{"compound": "N7Nb2Ti3V2", "space_group": "R3m", "system": "at a pressure of 5 GPa", "method": "GFN1-xTB (tight binding)", "atomic volume [Å³ per atom]": 8.2}
{"compound": "IrNi", "space_group": "I41/amd", "method": "SevenNet-0 (machine-learned potential)", "atomic volume [Å³ per atom]": 12.7}
{"compound": "S7SeSn3Zr", "space_group": "R3m", "method": "GGA-PBEsol", "atomic volume [Å³ per atom]": 23.5}
{"compound": "CoPtSi2Sr2", "space_group": "P-4m2", "system": "-1.6% isotropic strain within the (001) plane", "method": "r²SCAN", "atomic volume [Å³ per atom]": 23.6}
{"compound": "Sc4CoAu2Ga", "space_group": "R-3m", "method": "GGA-PBEsol", "atomic volume [Å³ per atom]": 17.8}
{"compound": "B6CrV2", "space_group": "P6/mmm", "method": "GGA-PBEsol", "atomic volume [Å³ per atom]": 7.6}
{"compound": "C4H6I2N2Zn", "space_group": "Cmcm", "method": "r2SCAN+rVV10", "atomic volume [Å³ per atom]": 16.6, "observed": "volume 17.37 Å³/atom (220 K, diffraction)"}
{"compound": "Ba3SrW2O6F8", "space_group": "P1", "method": "PET-OMat-S (machine-learned potential)", "atomic volume [Å³ per atom]": 16.2}
{"compound": "Pd5Pt3W4", "space_group": "C2", "method": "PET-OMat-S (machine-learned potential)", "atomic volume [Å³ per atom]": 15.3}
{"compound": "I2Yb", "space_group": "Pnma", "method": "r²SCAN", "atomic volume [Å³ per atom]": 38.5}
{"compound": "SeTl2", "space_group": "P-3m1", "method": "r2SCAN+rVV10", "atomic volume [Å³ per atom]": 31.6}
{"compound": "ordered Cs2AuP0.5Sb0.5", "space_group": "Amm2", "method": "TPSS", "atomic volume [Å³ per atom]": 39.4}
{"compound": "CoHfIrSc", "space_group": "F-43m", "system": "+2% isotropic strain within the (110) plane", "method": "LDA", "atomic volume [Å³ per atom]": 15.7}
{"compound": "GeMo3Nb3Si", "space_group": "R3", "method": "PET-OMAD-S (machine-learned potential)", "atomic volume [Å³ per atom]": 15.5}
{"compound": "KBaP", "space_group": "F-43m", "method": "PET-MAD-S 1.6+D3(BJ) (machine-learned potential)", "atomic volume [Å³ per atom]": 36.0}
{"compound": "C14H12N2Se4", "space_group": "P-1", "system": "at a pressure of 2 GPa", "method": "r2SCAN+D3(BJ)", "atomic volume [Å³ per atom]": 10.6}
{"compound": "AgAl3Ba2In4", "space_group": "P-4m2", "method": "BEEF-vdW", "atomic volume [Å³ per atom]": 27.6}
{"compound": "Co4CuTi", "space_group": "F-43m", "method": "rev-vdW-DF2", "atomic volume [Å³ per atom]": 11.7}
{"compound": "PdO2F", "space_group": "C2221", "method": "PET-OMat-S (machine-learned potential)", "atomic volume [Å³ per atom]": 12.3}
{"compound": "C4H10N4Se2", "space_group": "P-1", "system": "at a pressure of 4 GPa", "method": "r2SCAN+D3(BJ)-ATM", "atomic volume [Å³ per atom]": 8.8}
{"compound": "ordered Ga0.5Al0.5As0.25Sb0.75", "space_group": "C2", "method": "MACE-MPA-0 (machine-learned potential)", "atomic volume [Å³ per atom]": 28.1}
{"compound": "BaFeRhO6", "space_group": "P312", "system": "at 1.5 GPa", "method": "CHGNet 0.3.0 (machine-learned potential)", "atomic volume [Å³ per atom]": 14.6}
{"compound": "C5Si2Ta2Ti", "space_group": "P3m1", "system": "P3m1 ordering, 40% unlike pairs", "method": "GGA-PBEsol", "atomic volume [Å³ per atom]": 12.3}
{"compound": "ordered W0.25Mo0.75S0.5Te1.5", "space_group": "Imm2", "method": "rev-vdW-DF2", "atomic volume [Å³ per atom]": 23.7}